Simulation summary

| crystal | symmetry | case | functional | remark | formation energy [eV/atom] | experimental value |
|---|---|---|---|---|---|---|
| L12 TiPd3 | - | - | mBEEF | - | -0.73 | TiPd3 (P63/mmc): formation enthalpy -260 kJ/mol, or -0.6737 eV/atom (powder, direct synthesis calorimetry) |
| rhombohedral CsBiS2 (cesium bismuth sulfide) | R3m | - | GGA-PBEsol | - | -0.80 | - |
| Co2Mn | I4/mcm | - | GGA-PBEsol | - | 0.30 | - |
| monoclinic Y-Ru-Ga compound Y4Ru4Ga | C2/m | - | SevenNet-0 (machine-learned potential) | - | -0.46 | - |
| triclinic Cs1 H1 P1 | P1 | - | AM05 | - | -0.33 | - |
| Hf2MoSiC4 | P3m1 | P3m1 order with 30% unlike pairs | PET-MAD-S 1.6 (machine-learned potential) | - | -0.08 | - |
| trigonal MoRuIrO6 (molybdenum ruthenium iridium oxide) | P-3m1 | P-3m1 configuration, 33% heteroatomic pairs | GGA-PBEsol | not the ground state | -1.07 | - |
| tetragonal As1 Br2 Pb4 Sb1 | I-4m2 | - | LDA | - | -0.44 | - |
| rhombohedral C3 I3 N3 | R-3c | - | rVV10 | - | 0.14 | CNI (R3m): formation enthalpy 166.1 kJ/mol, or 0.5738 eV/atom (298.15 K) |
| trigonal Cd3 Se1 Te5 Zn3 | P3m1 | - | r²SCAN+rVV10 | doubtful: it includes the strain energy of another functional's geometry | -0.52 | - |
| hexagonal Cu-Ni-In compound CuNi4In | P-6m2 | - | r²SCAN | doubtful: it includes the strain energy of another functional's geometry | 0.13 | - |
| trigonal KIrS2 (potassium iridium sulfide) | P-3m1 | - | GGA-PBEsol | - | -0.77 | - |
| tetragonal Pt-Al compound Pt4Al | I4/m | - | r²SCAN | - | -0.49 | - |
| Cd2HgZnS4 | Cm | - | WC | doubtful: it includes the strain energy of another functional's geometry | -0.56 | - |
| rhombohedral Ti-V-Mo-Co compound Ti3V3MoCo | R-3 | - | HSE06 | - | 0.07 | - |
| HgMoF6 | R-3m | - | PET-MAD-S 1.6 (machine-learned potential) | doubtful: it includes the strain energy of another functional's geometry | -2.32 | - |
| trigonal ordered BaCl1.5Br0.5 | P-3m1 | - | GGA-PBEsol | - | -2.50 | - |
| tetragonal B1 Ga1 In2 P4 | I-42m | - | HSE06 | - | -0.22 | - |
| orthorhombic Ca1 F4 H2 | Fddd | - | GGA-PBEsol | - | -2.69 | - |
| orthorhombic Pb2BiInS5 (lead bismuth indium sulfide) | Cmc21 | - | HSE06 | - | -0.51 | - |
| La6C2SnSb | Fm-3m | - | WC | - | -0.55 | - |
| monoclinic Cl8 Pd4 Se1 Te3 | Cm | - | r²SCAN+D3(BJ) | - | -0.61 | - |
| monoclinic CrTa2Se4 (chromium tantalum selenide) | C2/m | - | BEEF-vdW | doubtful: it includes the strain energy of another functional's geometry | -0.59 | - |
| tetragonal Rb1 Si1 Te2 | I4/mcm | - | PET-OMat-S (machine-learned potential) | - | -0.39 | - |
| Y2ScInN4 | Fmmm | - | GGA-PBEsol | - | -1.39 | - |
| tetragonal La2Ag4Al3Si (lanthanum silver aluminum silicide) | P-4m2 | - | r²SCAN | - | -0.35 | - |
| tetragonal Zr-Fe-Pd compound ZrFe2Pd9 | P4/mmm | - | PET-OMat-S (machine-learned potential) | - | -0.35 | - |
| hexagonal ZrPdGe (zirconium palladium germanide) | P63mc | - | r²SCAN | - | -0.88 | - |
| rhombohedral Br1 N1 Pb1 Sr1 | R3m | - | rev-vdW-DF2 | - | -0.98 | - |
| V4FeZn | P4/mmm | - | MACE-MPA-0 (machine-learned potential) | - | -0.01 | - |
| In5AlN3As3 | P3m1 | - | r²SCAN+D3(BJ) | doubtful: it includes the strain energy of another functional's geometry | -0.04 | - |
| hexagonal U-Pd-In compound UPdIn | P-62m | - | GGA-PBEsol | - | -0.13 | - |